{"formula": "gamma-copper(I) iodide", "xc": "r²SCAN0", "C33 [GPa]": 51.1, "C44 [GPa]": 21.1, "C66 [GPa]": 21.1, "observed": "C44 18.2 GPa (sphalerite)"}
{"formula": "L12 Zr₃Al", "xc": "GGA-PBE", "C33 [GPa]": 148, "C44 [GPa]": 74.1, "C66 [GPa]": 74.1}
{"formula": "scheelite-type barium molybdate", "xc": "revTPSS", "C33 [GPa]": 79.2, "C44 [GPa]": 26.1, "C66 [GPa]": 31.5}
{"formula": "bismuthinite (bismuth sulfide)", "sg": "Pnma", "xc": "r²SCAN+rVV10", "C33 [GPa]": 68.7, "C44 [GPa]": 33.7, "C66 [GPa]": 7.2}
{"formula": "AlB2-type CrB2", "sg": "P6/mmm", "xc": "r²SCAN+D4", "C33 [GPa]": 416, "C44 [GPa]": 156, "C66 [GPa]": 271, "observed": "C33 343.3 GPa (single crystal, 300 K, rectangular parallelepiped resonance), C44 143.1 GPa (single crystal, 300 K, rectangular parallelepiped resonance), C66 233.2 GPa (single crystal, 300 K, rectangular parallelepiped resonance)"}
{"formula": "langbeinite-type thallium cadmium sulfate", "xc": "rVV10", "C33 [GPa]": 66.4, "C44 [GPa]": 19.1, "C66 [GPa]": 19.1, "observed": "C44 19.5 GPa (I (cubic), single crystal, Brillouin scattering)"}
{"formula": "WB4", "sg": "P63/mmc", "xc": "revPBE+D3", "C33 [GPa]": 1032, "C44 [GPa]": 180, "C66 [GPa]": 230}
{"formula": "delta-aluminum oxyhydroxide", "sg": "Pmn2₁", "xc": "vdW-DF2", "C33 [GPa]": 213, "C44 [GPa]": 87.5, "C66 [GPa]": 99.3}
{"formula": "thenardite-type cadmium orthosilicate", "xc": "B3LYP", "C33 [GPa]": 272, "C44 [GPa]": 25.3, "C66 [GPa]": 38.3}
{"formula": "chromium germanium carbide MAX phase", "sg": "P6₃/mmc", "xc": "rev-vdW-DF2", "C33 [GPa]": 343, "C44 [GPa]": 100, "C66 [GPa]": 78.7}
{"formula": "Cr2O3", "sg": "R-3c", "xc": "r²SCAN+U", "C33 [GPa]": 355, "C44 [GPa]": 156, "C66 [GPa]": 109, "observed": "C33 362 GPa (eskolaite, 298 K), C44 159 GPa (single crystal)"}
{"formula": "CaF2", "sg": "Fm-3m", "xc": "rev-vdW-DF2", "C33 [GPa]": 163, "C44 [GPa]": 32.1, "C66 [GPa]": 32.1, "observed": "C44 33.8 GPa (cubic, single crystal, 298 K), C66 33.8 GPa (fluorite, single crystal)"}
{"formula": "hcp yttrium", "xc": "rVV10", "C33 [GPa]": 83.2, "C44 [GPa]": 25.1, "C66 [GPa]": 28.6, "observed": "C33 76.9 GPa (295 K, measured values compiled by Hearmon), C44 24.3 GPa (hcp, 300 K), C66 24.7 GPa"}
{"formula": "rock-salt BaSe", "sg": "Fm-3m", "xc": "r²SCAN+D3", "C33 [GPa]": 94.0, "C44 [GPa]": 16.2, "C66 [GPa]": 16.2}
{"formula": "skutterudite PrRu₄P₁₂", "xc": "HSE06+D3", "C33 [GPa]": 359, "C44 [GPa]": 123, "C66 [GPa]": 123}
{"formula": "hcp gadolinium", "sg": "P6₃/mmc", "xc": "revPBE", "C33 [GPa]": 66.7, "C44 [GPa]": 21.2, "C66 [GPa]": 21.8, "observed": "C33 71.91 GPa (hexagonal, single crystal, 298 K), C44 20.8 GPa (single crystal)"}
{"formula": "cubic scandium fluoride", "xc": "r²SCAN0", "C33 [GPa]": 269, "C44 [GPa]": 19.4, "C66 [GPa]": 19.4}
{"formula": "rhombohedral boron carbide", "xc": "rev-vdW-DF2", "C33 [GPa]": 521, "C44 [GPa]": 142, "C66 [GPa]": 191}
{"formula": "nickel chromite (NiCr₂O₄)", "sg": "Fd-3m", "xc": "B3LYP", "C33 [GPa]": 247, "C44 [GPa]": 83.9, "C66 [GPa]": 83.9, "observed": "C44 83.5 GPa (spinel)"}
{"formula": "B1 lithium fluoride", "xc": "MS2", "C33 [GPa]": 134, "C44 [GPa]": 65.9, "C66 [GPa]": 65.9, "observed": "C44 62.8 GPa (NaCl type, single crystal)"}
{"formula": "BeAlSiO₄(OH)", "sg": "P2₁/c", "xc": "PBE0", "C33 [GPa]": 324, "C44 [GPa]": 108, "C66 [GPa]": 83.0}
{"formula": "corundum-type titanium(III) oxide", "sg": "R-3c", "xc": "LAK", "C33 [GPa]": 266, "C44 [GPa]": 97.5, "C66 [GPa]": 99.5}
{"formula": "inverse spinel iron(II,III) oxide", "xc": "revPBE+D3", "remark": "D3 may have made this false", "C33 [GPa]": 233, "C44 [GPa]": 57.5, "C66 [GPa]": 57.5, "observed": "C44 95.5 GPa (magnetite, spinel, single crystal, 298 K)"}
{"formula": "CuInTe2", "sg": "I-42d", "xc": "RPBE", "C33 [GPa]": 52.4, "C44 [GPa]": 24.9, "C66 [GPa]": 25.4}
{"formula": "antifluorite Be2B", "sg": "Fm-3m", "xc": "BEEF-vdW", "C33 [GPa]": 270, "C44 [GPa]": 127, "C66 [GPa]": 127}
{"formula": "sillenite-type Bi₁₂TiO₂₀", "xc": "r²SCAN0", "C33 [GPa]": 135, "C44 [GPa]": 21.5, "C66 [GPa]": 21.5, "observed": "C44 24 GPa (295 K)"}
{"formula": "titanium silicon carbide MAX phase", "xc": "PBE+D3", "C33 [GPa]": 379, "C44 [GPa]": 171, "C66 [GPa]": 147}
{"formula": "o-Fe₇C₃", "sg": "Pnma", "xc": "r²SCANh", "remark": "perhaps far from converged in the k-mesh", "C33 [GPa]": 295, "C44 [GPa]": 82.4, "C66 [GPa]": 65.1}
{"formula": "α-copper indium diselenide", "xc": "B3LYP", "C33 [GPa]": 70.0, "C44 [GPa]": 32.6, "C66 [GPa]": 31.9}
{"formula": "MgCu2-type ZrFe₂", "xc": "BLYP", "C33 [GPa]": 192, "C44 [GPa]": 65.2, "C66 [GPa]": 65.2}
{"formula": "chalcopyrite ZnGeAs2", "sg": "I-42d", "xc": "HSE", "C33 [GPa]": 108, "C44 [GPa]": 56.2, "C66 [GPa]": 54.5}
{"formula": "α-calcium", "xc": "LDA", "C33 [GPa]": 23.7, "C44 [GPa]": 11.6, "C66 [GPa]": 11.6, "observed": "C44 14 GPa (single crystal)"}